Experimentally, NdPt5 (P6/mmm) has a volume of 18.12 Å³/atom (diffraction). When NdPt5 (P6/mmm) is calculated with PET-OMat-S (machine-learned potential), the average volume per atom is 19 Å3/atom.
When AlB3P4 (Imm2, no. 44) is calculated with HSE06@PBE, the calculated smallest valence-to-conduction band gap at the same k-point is 1.430 eV.
We ran DFT-PBEsol on ordered PbZr0.5Ti0.5O3 (Amm2, no. 38) (ε_[100] = +1%, uniaxial) and found that its unit-cell edge length a is 4.056 Å, its b-axis lattice constant is 7.991 Å, its unit-cell edge length c is 8.331 Å, its theoretical density is 7.988 g/cm³, its nearest-neighbor distance averaged over all atoms is 2.037 Å and its minimum first-shell distance around Pb is 2.433 Å.
When ordered Ga0.75Al0.25P0.75As0.25 (Cm, no. 8) is calculated with DFT-PBEsol, the average volume per atom is 21 Å3/atom.
When ordered WS0.75SeTe0.25 (Cm, no. 8) (ε_[010] = +0.8%, uniaxial) is calculated with GFN1-xTB (tight binding) (remark: doubtful: it relaxed to a cell whose proportions differ from the given one's by over 8%), the effective mass of electrons is 0.66 m0.
When InCu3O2 (R-3m, no. 166) is calculated with DFT-PBEsol (remark: without LO-TO splitting), the highest optical phonon frequency at Γ is 610 1/cm.
When Cu3Au-type TiZn3 (keeping the TiPd3 lattice) is calculated with DFT-PBEsol, the density of electronic states g(E) within roughly 0.2 eV on either side of the Fermi level is 0.782 states/eV per atom, the avg. Fermi velocity vF is 3.566 10⁵ m/s, the Voigt–Reuss–Hill shear modulus is 47.30 GPa, the E_Hill is 124.2 GPa, the elastic tensor component C11 is 137.4 GPa and the elastic tensor component C12 is 97.50 GPa.
When GaB3N2P2 (Imm2) is calculated with GFN1-xTB (tight binding) (remark: doubtful), the hole conductivity effective mass (directional harmonic mean) is 0.490 m0.